{"formula": "chalcopyrite silver gallium sulfide", "xc": "DFT-HSE06", "calculated least direct gap [eV]": 2.29, "calculated band gap with spin-orbit coupling [eV]": 2.28, "lab value": "band gap 2.69 eV (chalcopyrite, 300 K, direct), band gap 2.73 eV (chalcopyrite, 300 K)"}
{"formula": "CaHgIn2", "sg": "I4/mmm, No. 139", "xc": "DFT-r2SCAN", "bulk modulus [GPa]": 44}
{"formula": "vanadium monoxide (VO)", "sg": "Pmmn, No. 59", "xc": "Boltzmann equation in r²SCAN+U", "remark": "without scattering by spins", "ratio of the best direction's lattice thermal conductivity to the worst's at 300 K by the Boltzmann equation in r2SCAN+U": 1.32, "lattice thermal conductivity in its worst direction at 300 K by the Boltzmann equation in r2SCAN+U [W/(m K)]": 55.59, "mean lattice thermal conductivity in r2SCAN+U at 300 K [W/(m K)]": 63.84}
{"formula": "inverse perovskite InLa3O", "xc": "linear response in r²SCAN", "electron-phonon coupling λ in r2SCAN": 0.33}
{"formula": "Ga2Se2Te", "sg": "Cc, No. 9", "xc": "r²SCAN+rVV10", "bulk modulus [GPa]": 38}
{"formula": "chalcopyrite copper gallium telluride", "case": "temperature: 300", "xc": "DFT-HSE06", "lattice thermal conductivity in its best direction at 300 K by the Boltzmann equation in HSE06 [W/(m K)]": 10.28, "mean lattice thermal conductivity with one isotope of each element at 300 K by the Boltzmann equation in HSE06 [W/(m K)]": 10.11, "share of the heat-carrying phonons' scattering that is by four-phonon collisions at 300 K by the Boltzmann equation in HSE06 [%]": 15.1, "free path beyond which half of the heat is carried at 300 K by the Boltzmann equation in HSE06 [nm]": 159.4, "lattice thermal conductivity along a at 300 K by the Boltzmann equation in HSE06 [W/(m K)]": 9.76, "lattice thermal conductivity along b at 300 K by the Boltzmann equation in HSE06 [W/(m K)]": 9.76, "lab value": "thermal conductivity 6.7 W/(m K) (300 K, less the electrons' part, lattice part)"}
{"formula": "HfLiPd (001)", "sg": "P4/nmm, No. 129", "xc": "DFT-r2SCAN", "surface energy [J/m2]": 0.41}
{"formula": "As2Li3Y", "sg": "P-3m1, No. 164", "xc": "DFT-r2SCAN", "calculated least direct gap [eV]": 1.51}
{"formula": "HgZnSeS", "sg": "R3m", "case": "temperature: 300, mass of: Hg, mass: 112.4", "xc": "Boltzmann equation in r²SCAN+rVV10, with Hg's mass set to 112.4", "mean lattice thermal conductivity at 300 K by the Boltzmann equation in r2SCAN, with one element's mass changed [W/(m K)]": 1.80, "lattice thermal conductivity in its best direction at 300 K by the Boltzmann equation in r2SCAN, with one element's mass changed [W/(m K)]": 2.04, "lattice thermal conductivity in its worst direction at 300 K by the Boltzmann equation in r2SCAN, with one element's mass changed [W/(m K)]": 1.31, "ratio of the best direction's lattice thermal conductivity to the worst's at 300 K by the Boltzmann equation in r2SCAN, with one element's mass changed": 1.55, "mean lattice thermal conductivity with one isotope of each element at 300 K by the Boltzmann equation in r2SCAN, with one element's mass changed [W/(m K)]": 1.81, "mean width of the phonons, as a share of their frequency, at 300 K by the Boltzmann equation in r2SCAN, with one element's mass changed [%]": 5.26}
{"formula": "Ta3Se2", "sg": "I4/mmm", "xc": "the Boltzmann equation for a metal (on r²SCAN's electron-phonon coupling, with PBEsol's spin-orbit correction)", "mean free path of electrons at 300 K in r2SCAN, with any correction for spin-orbit coupling [nm]": 5.8, "phonon-limited resistivity at 300 K [μΩ cm]": 38.44, "resistivity at 300 K of a square wire 8 nm wide in r2SCAN, with any correction for spin-orbit coupling [μΩ cm]": 37.8, "Drude lifetime of the electrons at 300 K in r2SCAN, with any correction for spin-orbit coupling [fs]": 8.2, "ratio of the highest to the lowest resistivity by direction in r2SCAN, with any correction for spin-orbit coupling": 17.73, "phonon-limited resistivity at 300 K along the best direction in r2SCAN, with any correction for spin-orbit coupling [μΩ cm]": 26.35}
{"formula": "Ag2AsSe3", "sg": "Imm2, No. 44", "xc": "DFT-r2SCAN", "energy of formation [eV/atom]": -0.10}
{"formula": "CoRu8", "sg": "I4/mmm, No. 139", "xc": "r²SCAN+DMFT at 600 K with a fixed double counting", "remark": "with mostly assumed scattering", "paramagnet's electronic thermal conductivity at 600 K by DMFT [W/(m K)]": 129.0}
{"formula": "CuInTeS", "sg": "I212121", "xc": "DFT-HSE06", "energy of formation [eV/atom]": -0.49}
{"formula": "EuK3O8V2", "sg": "P21/m, No. 11", "xc": "DFT-r2SCAN", "energy of formation [eV/atom]": -2.68}
{"formula": "Cd3S4Zn", "sg": "P-43m, No. 215", "xc": "r²SCAN+rVV10", "lattice thermal conductivity in its best direction at 300 K by the Boltzmann equation in r2SCAN [W/(m K)]": 9.38}
{"formula": "AuBi3", "sg": "R-3m", "xc": "r²SCAN+rVV10", "energy of formation [eV/atom]": 0.04}
{"formula": "Y3GaO", "sg": "Cmcm", "xc": "DFT-r2SCAN", "shear modulus [GPa]": 57, "Young's modulus [GPa]": 140}
{"formula": "Ga5Zr4 (001)", "sg": "I4/mmm, No. 139", "xc": "DFT-r2SCAN", "work function [eV]": 3.84}
{"formula": "magnesium nitride chloride (Mg2NCl)", "sg": "R-3m, No. 166", "case": "(0001) surface", "xc": "DFT-r2SCAN", "ionization energy [eV]": 5.84}
{"formula": "N6ScY5", "sg": "C2/m, No. 12", "xc": "DFT-HSE06", "net moment [μB/atom]": 0.00}
{"formula": "AsKLi2", "sg": "Pmmn, No. 59", "xc": "ensemble Monte Carlo (on r²SCAN's valleys corrected by HSE06)", "fall of the electrons' velocity between the field of its maximum and twice that field [%]": 30, "maximum drift velocity of electrons [10⁷ cm/s]": 1.24, "field at which electrons reach 90% of their maximum velocity [kV/cm]": 67, "electron mobility along the field by Monte Carlo [cm²/(V s)]": 190, "field at the electrons' peak velocity [kV/cm]": 91, "mean energy of electrons at 100 kV/cm [eV]": 0.334}
{"formula": "Pt4RbSn12", "sg": "Im-3, No. 204", "xc": "Eliashberg theory (on r²SCAN's linear response, with PBEsol's spin-orbit correction)", "product of λ and the phonons' mean square energy in r2SCAN, with any correction for spin-orbit coupling [meV²]": 64, "logarithmic mean energy of the phonons that couple in r2SCAN, with any correction for spin-orbit coupling [meV]": 8.8}
{"formula": "CoO8Ta2Zn2", "sg": "C2/c, No. 15", "xc": "DFT-HSE06", "remark": "the magnetic order is undecided", "net moment [μB/atom]": 0.23}
{"formula": "BaCuS3Sm", "sg": "Cmcm, No. 63", "xc": "r²SCANh", "energy of formation [eV/atom]": -2.03}